According to PBEsol, tetragonal Al7As6Sb (space group #119) (on the lattice of Ga7As6Sb) has a mean nearest-neighbour (NN) spacing of 2.471 Å and a mean Al-site bond distance (CN = 4) of 2.481 Å.
According to r²SCAN, TiW2NbO8 (space group Pmmm) (+1% uniaxial strain along [010]) has an average volume per atom of 11.2 Å^3/atom.
According to PET-OMAD-S (machine-learned potential), trigonal ordered Ga0.5Sc0.5N (space group #156) has an average volume per atom of 12.8 Å^3/atom.
According to PBE, orthorhombic In3PAs2 (space group #44) has a lowest optical-branch frequency at the BZ center (negative for an imaginary mode) of 52.43 cm-1.
According to HSE06@PBE, rutile HfO2 (space group P42/mnm) (-1.5% biaxial strain in the (001) plane) has a theoretical bandgap energy of 5.81 eV. Measurements on unstrained HfO2 (phase not stated) find a band gap of 5.8 eV.
At the PBEsol level, trigonal InGaNAs (space group #156) shows an E_f of 0.00 eV atom⁻¹.
At the LDA level, cubic AgCu2In intermetallic (space group #216) (at 2 GPa) shows a density of states within about 0.2 eV of the Fermi energy of 0.267 states/eV per atom and a ⟨v_F⟩ of 12.84 10⁵ m/s.
According to r²SCAN, tetragonal strontium lead titanium oxide SrPbTi2O6 (space group #123) (at 6 GPa) has a volumetric change of -2.903 %.
According to PBE, rhombohedral Ti3HfCP3 (space group #160) (-3% uniaxial strain along [0001]) has a length of lattice vector a of 3.457 Å, a lattice parameter c of 33.78 Å, a density of 6.083 g/cm3, a mean nearest-neighbour (NN) spacing of 2.401 Å, a shortest P–neighbor distance in the first coordination shell of 2.442 Å and a d_max from P to its first coordination shell of 2.567 Å.
At the RPBE level, SnCd3Zn4O8 (space group Cm) shows a harmonic average of the effective mass of holes over crystal directions of 0.995 m_e.
At the SCAN level, TiNb2CN2 (space group P3m1) (on the lattice of HfNb2CN2) shows a density of states within about 0.2 eV of the Fermi energy of 0.474 states/eV per atom.
According to PBEsol, a 2D slab of ordered TiCl1.5Br1.5 has a theoretical bandgap energy of 0.00 eV.
According to rigid-ion Morse (force field), orthorhombic barium titanium tin oxide Ba3Ti2SnO9 (space group #65) (+1% biaxial strain in the (001) plane) has an average volume per atom of 13.4 Å^3/atom.
At the PBEsol level, gray antimony (Sb) shows an average volume per atom of 29.5 Å^3/atom. As measured, it has a volume of 30.21 Å³/atom (299 K, diffraction).
At the PBEsol level, NbRuCo2 (space group Pmm2) shows a d_max from Nb to its first coordination shell of 2.668 Å.
At the PBE level, rhombohedral Ta2WCo9 intermetallic (space group #160) (+0.75% uniaxial strain along [0001]) shows a theoretical bandgap energy of 0.00 eV.
According to PBEsol, trigonal ordered Na0.75Li0.25S (space group #164) has a length of lattice vector a of 4.375 Å, a lattice parameter c of 9.771 Å, a density of 2.093 g/cm3, a mean nearest-neighbour (NN) spacing of 2.488 Å, a shortest Na–neighbor distance in the first coordination shell of 2.747 Å and a d_max from Na to its first coordination shell of 2.918 Å.
At the PBE level, orthorhombic tritantalum pentanitride (-2.4% biaxial strain in the (001) plane) shows a length of lattice vector a of 3.812 Å, a cell length b of 10.06 Å, a lattice parameter c of 10.55 Å, a density of 10.05 g/cm3, a mean nearest-neighbour (NN) spacing of 1.979 Å and a shortest N–neighbor distance in the first coordination shell of 1.937 Å. In experiments on Ta3N5 (Cmcm), a = 3.886, b = 10.212, c = 10.262 Å (diffraction, on the paper's own axes). In experiments on unstrained Ta3N5 (Cmcm), the density is 9.85 g/cm³.
According to PBE, Sr3Zr2O7 (space group I4/mmm) has a density of 5.062 g/cm3, a mean nearest-neighbour (NN) spacing of 2.212 Å, a length of lattice vector a of 4.166 Å, a lattice parameter c of 21.06 Å and a mean Zr-site bond distance (CN = 6) of 2.089 Å.
According to r²SCAN, CoNiAu2Sn4 (space group C2/m) (-4.5% biaxial strain in the (001) plane, other dimensions held) has a theoretical bandgap energy of 0.00 eV.
At the HSE06 level, monoclinic Ge2SiN4 (space group #9) (-3% uniaxial strain along [010]) shows a theoretical E_g (direct) of 4.362 eV.
According to LDA, theta-aluminum(III) oxide has an average volume per atom of 9.1 Å^3/atom. In experiments on it, the volume is 9.37 Å³/atom (diffraction).
At the PBE level, ZrWN2 (space group P-6m2) shows an average volume per atom of 11.3 Å^3/atom.
At the PBEsol level, orthorhombic barium lead zirconium oxide BaPb2Zr3O9 (space group #38) shows a m_e* of 0.77 m_e.
According to rev-vdW-DF2, tetragonal PbGeO2 (space group #129) has an average volume per atom of 17.6 Å^3/atom.
At the PBE+U level, La2MnIrO6 (space group P21/c) shows a magnetization M of 0.40 μB per atom.
According to PET-OMAD-S (machine-learned potential), monoclinic ordered Sc0.6Al0.4N (space group #12) (-0.75% uniaxial strain along [100]) has a strain-induced change in total energy of 0.746 meV/atom and a uniaxial tensile stress (negative in compression) of -3.167 GPa.
According to AM05, TiHf2TaO8 (space group Pmmm) (remark: doubtful) has a density of states within about 0.4 eV of the Fermi energy of 0.309 states/eV per atom.
According to PBEsol, pyrite-type germanium(IV) oxide has a G_Hill of 153.5 GPa, a polycrystalline Young's modulus (Hill) of 384.0 GPa, a C11 of 457.7 GPa, a C12 of 156.4 GPa, a C44 of 155.5 GPa and a Poisson's ratio ν_H in the Hill approximation of 0.251. In experiments on GeO2 (amorphous), the Poisson's ratio is 0.21. In experiments on GeO2 (amorphous, vitreous), the shear modulus is 18.1 GPa (298 K) and the Young's modulus is 43.3 GPa (298 K).
At the optB88-vdW level, orthorhombic silver gold selenide AgAuSe (space group #63) (remark: doubtful: it relaxed to a cell whose proportions differ from the given one's by over 8%; without LO-TO splitting) shows a highest optical phonon frequency at Γ of 209 cm-1.
According to LDA, monoclinic PdSeS (space group #14) (remark: doubtful: it includes the strain energy of another functional's geometry) has an E_f of -0.32 eV atom⁻¹.
At the PBEsol level, orthorhombic ReSnS2Te2 (space group #44) (+0.5% biaxial strain in the (100) plane) shows a density of states within about 0.4 eV of the Fermi energy of 0.399 states/eV per atom, a strain-induced change in total energy of 0.183 meV/atom and a half-trace of the in-plane stress tensor (compression negative) of 0.259 GPa.